Formula & Symmetry & Case & experimental value & Theory & Remark & Result \\
\hline
rhombohedral TiMg$_2$O$_3$ & R$\bar{3}$m & - & - & DFT-r2SCAN & - & ΔH$_f$ -2.87 eV/atom \\
orthorhombic Sc$_2$YP$_2$S & Immm & - & - & DFT-PBEsol & - & ΔH$_f$ -1.79 eV/atom \\
HgCdAsI & Pna21 & wavelength: 355, thickness: 2000, diameter: 80, bias: 5, gap: HSE06, bands: semilocal & - & a photodiode's simulation (drift-diffusion, with HSE06's gap and AMSET on r2SCAN's bands) & - & photodiode 3 dB bandwidth 3.87 GHz; photodiode quantum efficiency (QE) at 355 nm 100 %; η × f$_{3dB}$ 3.87 GHz; photocurrent density at saturation 229.1 A/cm² \\
Sc4Os3Pb & Im-3m & - & - & DFT-PBEsol & - & ΔH$_f$ -0.27 eV/atom \\
K2Na2BeP2 & R-3m & - & - & DFT-HSE06 & - & calculated E$_{gap}$ 1.76 eV \\
cubic CoVAs & F$\bar{4}$3m & - & - & OFR2 & - & maximum atomic magnetic moment μ$_{max}$ 0.98 μ_B; saturation magnetization 0.28 T; modulus of the electron spin polarization P(E$_F$) 100 %; energy advantage of parallel spin alignment over the best alternative arrangement 48 meV per magnetic atom \\
tetragonal Zn$_{10}$Si$_9$As$_{12}$P$_4$Te$_4$ & I$\bar{4}$ & gap: HSE06, wavelength: 800, thickness: 500 & - & HSE06 (with r2SCAN's spin-orbit coupling added) & - & calculated band gap with SOC 1.74 eV; calculated difference between the minimum direct and fundamental band gaps including spin–orbit coupling 0.01 eV \\
SmAl2C2 & Pnma, No. 62 & - & - & DFT-r2SCAN & - & cell volume per atom 13.0 Å3/atom \\
orthorhombic GeSe & Pmc2$_1$ & - & GeSe (Pnma): band gap 1.13 eV (single crystal, room-temperature absorption); GeSe (orthorhombic layered, Pnma): smallest direct gap 1.21 eV (300 K, photoreflectance) & DFT-HSE06 & - & calculated minimum vertical gap between the valence and conduction bands 0.45 eV; calculated band gap with SOC 0.43 eV \\
AlCrP2O2N4 & Cm & temperature: 300, grain: 20 & - & Boltzmann equation in r2SCAN & without scattering by spins & κ$_l$,avg (300 K, phonon BTE, r2SCAN) 64.48 W/(m K); r2SCAN BTE phonon thermal conductivity κ$_{ph}$ in the direction of poorest heat conduction at 300 K 39.47 W/(m K); highest-to-lowest directional ratio of lattice thermal conductivity κ$_l$ at 300 K obtained by solving the BTE with r2SCAN force constants 2.30; r²SCAN κ$_l$,avg at T = 300 K and grain size d = 20 nm 13.5 W/(m K) \\
CaCu9Zn4 & I4/mcm & - & - & DFT-r2SCAN & - & r2SCAN resistivity of a square wire of width 8 nm at 300 K 19.3 uOhm cm \\
CsIr2As2 & I4/mmm & - & - & DFT-r2SCAN & - & volumetric mass density 9.19 g/cm^3; signed distance to the hull of all other phases (positive above) -115 meV atom⁻¹; atomisation energy per atom 4.70 eV/atom; electronic DOS g(E$_F$) 0.25 per eV per atom \\
Na2AuP & C2/c & - & - & derived from AMSET without the carriers' screening of phonons (r2SCAN's bands fitted to HSE06's, with spin-orbit coupling), and from the phonons' Boltzmann equation (r2SCAN) & - & n-type zT_max at 600 K with κ$_{lat}$ extrapolated from 300 K 0.24 \\
Sr4SnBi4 & P-43n & - & - & r2SCAN+rVV10 & - & volumetric mass density 6.32 g/cm^3; signed distance to the hull of all other phases (positive above) 30 meV atom⁻¹; atomisation energy per atom 3.26 eV/atom \\
Cu2TiSe3 & C222 & - & - & r2SCAN+rVV10 & - & modulus of rigidity 17 GPa; elastic modulus 43 GPa \\
LiGa3SnP4 & P3m1 & temperature: 300 & - & Boltzmann equation in PET-MAD, on a structure that the potential relaxed and DFT didn't & - & average κ$_L$ at 300 K (MLIP, BTE) 4.14 W/(m K); phonon thermal conductivity in the direction of highest conductivity at 300 K from Boltzmann transport calculations with an ML potential 5.81 W/(m K); smallest eigenvalue of κ$_{lat}$ (ML potential, phonon BTE, T = 300 K) 0.80 W/(m K); lattice thermal conductivity anisotropy ratio κ$_{max}$/κ$_{min}$ at 300 K (BTE, machine-learned potential) 7.26; average isotopically pure lattice thermal conductivity at 300 K (BTE, machine-learning potential) 4.21 W/(m K); mean ratio of phonon linewidth to phonon frequency at 300 K from the Boltzmann equation with MLIP force constants 4.06 % \\
monoclinic HfBi$_2$O$_4$Se & P2$_1$/c & - & - & r2SCAN+rVV10 & - & ΔH$_f$ -2.11 eV/atom \\
triclinic ordered PbAs$_{0.25}$P$_{0.75}$ & P$\bar{1}$ & - & - & DFT-HSE06 & - & calculated minimum vertical gap between the valence and conduction bands 1.01 eV \\
rhombohedral Au$_5$Cu$_9$(10$\bar{1}$1) slab & R$\bar{3}$m & - & - & DFT-r2SCAN & - & surface energy γ 1.06 J/m2 \\
RbBi(CO3)2 & P21 & - & - & HSE06 with spin-orbit coupling & - & energy gap E$_g$ from the HSE06 hybrid functional with spin–orbit interaction 4.49 eV; HSE06 spin-splitting energy ΔE at the VBM 0.000 meV; linear-in-k spin-splitting parameter of the valence band edge from HSE06 0.02 eV Å; Rashba-like share of the spin pattern at the top of the valence band (HSE06 hybrid functional) 0.00 %; CBM spin splitting (HSE06) 455 meV; ΔE$_{valley}$ (VBM, HSE06) 0.000 meV \\
2H-InSe & P6$_3$/mmc & - & band gap 1.34 eV (as the energy of the lowest free exciton, at 17 K, by optical absorption, on a single crystal) & HSE06+D3 & - & calculated E$_{gap}$ 1.21 eV \\
rhombohedral BSO$_4$F & R3 & - & - & DFT-HSE06 & - & calculated E$_{gap}$ 9.05 eV \\
GaAlGeSiAs2 & P63mc & (20-21) surface & - & r2SCAN+rVV10 & may be polar & surface energy γ 1.16 J/m2 \\
hexagonal GaCu$_2$Ca(10$\bar{1}$3) slab & P6$_3$/mmc & - & - & DFT-r2SCAN & - & vacuum work function 3.64 eV \\
ScAlO3 & Pna21 & - & ScAlO3 (Pnma): volume 9.30 Å³/atom (293 K, diffraction) & DFT-r2SCAN & - & cell volume per atom 10.7 Å3/atom \\
orthorhombic ordered ZnI$_{2.5}$Cl$_{0.5}$ & Pmma & - & - & r2SCANh & - & ΔH$_f$ -0.68 eV/atom \\
orthorhombic CdSiAs$_2$ & Pna2$_1$ & - & - & DFT-r2SCAN & - & cell volume per atom 24.0 Å3/atom \\
(NH4)3CsGe4Br12 & R3 & - & - & r2SCAN+rVV10 & - & volumetric mass density 3.50 g/cm^3; atomisation energy per atom 3.09 eV/atom \\
cubic Ga$_{12}$CdK$_4$Sb$_6$P$_4$ & I$\bar{4}$3m & temperature: 900, bands: hse06, carriers: electrons, doping: 19 & - & perturbation theory (r2SCAN) & - & electronic dielectric constant supplied to AMSET 14.0 \\
YCuSeS & P3m1 & - & - & DFT-r2SCAN & - & modulus of rigidity 35 GPa; elastic modulus 90 GPa \\
monoclinic TiZr$_5$N$_6$ & C2/m & - & - & isotropic Eliashberg theory in r2SCAN & - & superconducting transition temperature from isotropic Eliashberg theory 14.0 K \\
Mg2Zn5Al2O14H14Br4Cl2F4 & P1 & - & - & r2SCAN+rVV10 with independent particles and HSE06's gap, where absorption reaches 1 per μm & 0.44 eV above the gap & threshold energy hν for an absorption coefficient of 1 per micron 3.77 eV \\